Computed values

| Crystal | Space group | System | Functional | Remark | Result | measured |
|---|---|---|---|---|---|---|
| orthorhombic RbKPdBr4 | Pmmm | pressurized to 3 GPa | PET-MAD-S 1.6 (machine-learned potential) | - | cell volume per atom 30.3 Å³ per atom | - |
| orthorhombic NbVNi2 | Imma | - | r²SCAN | - | cell volume per atom 13.1 Å³ per atom | - |
| trigonal TiPtTe4 | P-3m1 | - | BEEF-vdW | - | E_form -0.50 eV per atom | - |
| rhombohedral Au2PdSn | R3m | - | PET-OMAD-S (machine-learned potential) | without LO-TO splitting | ω_max(Γ) 181 cm-1 | - |
| monoclinic Sc2TiGeO7 | Cm | - | rigid-ion Morse (force field) | - | cell volume per atom 12.9 Å³ per atom | - |
| rhombohedral Bi2Te3 | R-3m | - | DFT-LDA | - | cell volume per atom 32.9 Å³ per atom | volume 33.87 Å³/atom (diffraction) |
| rutile-type ruthenium dioxide | - | - | GGA-PBEsol | - | phonon resistivity ρph perpendicular to c at T = 300 K 38.58 micro-ohm cm; ρph(300 K) along c 40.32 micro-ohm cm; electron-phonon coupling parameter 0.900; mean free path of electrons at 300 K 4.355 nm | resistivity 40 μΩ cm (298 K), resistivity 36 μΩ cm (along c, 295 K, AC four-probe) |
| cubic TiRu3B | Pm-3m | - | DFT-LDA | - | cell volume per atom 12.6 Å³ per atom | - |
| orthorhombic Hf2SnGeO8 | C222 | - | r²SCAN | - | hole effective mass (harmonic mean over directions) 2.504 m_0; max. Γ phonon freq. (computed cell) 837.0 cm-1; mixing energy relative to HfSnO4 and HfGeO4 in the I-4m2 structure 6.029 meV per atom | - |
| Cu2MnSiSe4 | Fmm2 | - | HSE | - | hole effective mass (harmonic mean over directions) 0.389 m_0; maximum local spin moment 4.462 μ_B | - |
| cubic ZnPtSn | F-43m | - | GGA-PBEsol | - | elastic Debye temperature θD 185.5 K | - |
| monoclinic Sn5GeSi3C | Cm | pressurized to 1 GPa | GGA-PBEsol | - | cell volume per atom 24.3 Å³ per atom | - |